Computed values

crystal; symmetry; system; theory; remark; calculated band gap [eV]; measured
HfPtS6Zr; P3m1, No. 156; -; HSEsol; -; 1.16; -
S2Se4Sn2Ti; P-3m1, No. 164; -; DFT (LDA); doubtful: the gap is so narrow that the bands may be crossed or inverted; 0.11; -
FGaMoO4; P4/nmm, No. 129; -; HSE12s; -; 4.97; -
Cd3S2Se2Sn; R3m, No. 160; -; DFT-PBEsol; -; 0.00; -
CNRuTi3; Imm2, No. 44; -; HISS; -; 0.00; -
AgCoZr4; P4/mmm, No. 123; -; DFT-HSE06; -; 0.00; -
L12 Rh3V; -; under uniaxial strain of -1.5% in the [111] direction; rev-vdW-DF2; -; 0.00; -
B31 NiSi; -; under uniaxial strain of -1% in the [100] direction; DFT-r2SCAN; -; 0.00; unstrained NiSi (Pnma): band gap 0 eV (a metal, no gap)
KMg2BO3Cl2; R32; -; LDA+U; -; 4.51; -
GeSi4Sn3; Pmm2, No. 25; (010) in-plane biaxial strain of -0.8%; DFT-HSE06; -; 0.47; -
AgMg2GaO4; I-42m; -; r2SCAN50+SOC; -; 5.66; -
Sn3Ge3SiC; Pm; -; DFT-r2SCAN; doubtful: this method may have relaxed the cell to another structure than the given one; 0.00; -
BrIPb; R-3m, No. 166; 2 GPa; HSE06+D3; -; 2.70; -
BiCuSeO; P4/nmm; +1.5% biaxial strain in the (001) plane, other dimensions held; DFT-HSE06; -; 1.05; unstrained BiCuSeO (P4/nmm): band gap 0.82 eV (powder, infrared diffuse reflectance)
CIN; R3m, No. 160; 3 GPa; HSE06+D3; -; 5.30; -
BaSrCu2Ga2; P-3m1; on the lattice of BaSrPd2Ga2; LDA+SOC; -; 0.00; -
AgZr3; I4/mmm, No. 139; at the lattice parameters of MgZr3; HISS; -; 0.00; -
BaCaMg; I4mm, No. 107; -; HISS+SOC; -; 0.00; -
C3Ge2PbSi4; Cm, No. 8; -; HSE12; doubtful; 0.44; -
cubic CaO3Si perovskite; Pm-3m, No. 221; -; DFT-HSE06; -; 5.82; -
half-Heusler TiPtGe; F-43m; +2% uniaxial strain along [001], other dimensions held; DSH; -; 1.28; -
WMoTeSe3; Pm; -; rev-vdW-DF2; -; 0.82; -
As2Se5; Fdd2; -; r2SCAN50; -; 5.13; -
Ba3In2As2P2; C2; -; DFT (LDA); -; 0.76; -
CdHg4S5; I-4; -; DFT-HSE06; -; 0.76; -
RbKS5; Cm; at 1.5 GPa; HISS; -; 2.92; -
Al2Mg3O6; R3m, No. 160; -; DFT (LDA); -; 3.66; -
CsKLi2Se4Zr; P2, No. 3; -3% uniaxial deformation along [100], cell otherwise fixed; DD-PBE0; -; 4.06; -
I6MgRbSb; P312, No. 149; -; DFT-HSE06; -; 3.18; -
MoFeIr2; I-4m2; -; DFT-HSE06; -; 0.00; -
K2Na2Se4Zr; C2/m, No. 12; -; DFT-HSE06; -; 1.83; -
kesterite-type Cu2GeS4Zn; -; -; DD-PBE0+SOC; -; 1.67; band gap 2.11 eV (10 K, optical transmission)